Cu2O (space group Pn-3m); PBE+D3(BJ); V/N 13.1 A^3/atom; vs experiment: volume 12.96 Å³/atom (diffraction)
NaCl-type InSe; GGA-PBEsol; V/N 24.5 A^3/atom